{"compound": "LuVSe4", "space_group": "I41/amd, #141", "method": "SevenNet-0 (machine-learned potential)", "largest normal-mode wavenumber at the simulation cell's Brillouin-zone center [cm-1]": 346.6}
{"compound": "AlGa3P3As", "space_group": "Cm, #8", "method": "PBEsol", "largest normal-mode wavenumber at the simulation cell's Brillouin-zone center [cm-1]": 424.6, "energy of mixing ΔE_mix (reference states: Ga4P3As and Al4P3As, both in space group Cm) [meV per atom]": 1.976}
{"compound": "BaSrNiWO6", "space_group": "F-43m, #216", "method": "r2SCAN", "largest normal-mode wavenumber at the simulation cell's Brillouin-zone center [cm-1]": 831.8, "highest spin moment of any atom [μ_B]": 1.696}
{"compound": "HfSnO4", "space_group": "I41/a, #88", "method": "PBE", "largest normal-mode wavenumber at the simulation cell's Brillouin-zone center [cm-1]": 694.5}
{"compound": "Ge3Sn3N8", "space_group": "R-3m, #166", "method": "r2SCAN", "largest normal-mode wavenumber at the simulation cell's Brillouin-zone center [cm-1]": 817.9}
{"compound": "CoTiO3", "space_group": "R-3, #148", "method": "r2SCAN", "largest normal-mode wavenumber at the simulation cell's Brillouin-zone center [cm-1]": 679.6, "highest spin moment of any atom [μ_B]": 2.530, "expt.": "ordered moment 3.08 μB (for Co, at 1.5 K, by neutron diffraction, on a powder)"}
{"compound": "SrCaTi2O6", "space_group": "Fm-3m, #225", "method": "PBEsol", "largest normal-mode wavenumber at the simulation cell's Brillouin-zone center [cm-1]": 857.1}
{"compound": "Nb4SiCN2", "space_group": "I4/mmm, #139", "method": "PET-MAD-S 1.6 (machine-learned potential)", "largest normal-mode wavenumber at the simulation cell's Brillouin-zone center [cm-1]": 675.4}
{"compound": "GaAlAsP", "space_group": "P3m1, #156", "method": "LDA", "largest normal-mode wavenumber at the simulation cell's Brillouin-zone center [cm-1]": 424.7}
{"compound": "LiS", "space_group": "P63/mmc", "method": "PBEsol", "largest normal-mode wavenumber at the simulation cell's Brillouin-zone center [cm-1]": 453.6}
{"compound": "RbO3I", "space_group": "R3m, #160", "method": "PBEsol", "largest normal-mode wavenumber at the simulation cell's Brillouin-zone center [cm-1]": 759.1}
{"compound": "zincblende InN", "method": "PBE", "largest normal-mode wavenumber at the simulation cell's Brillouin-zone center [cm-1]": 540.1}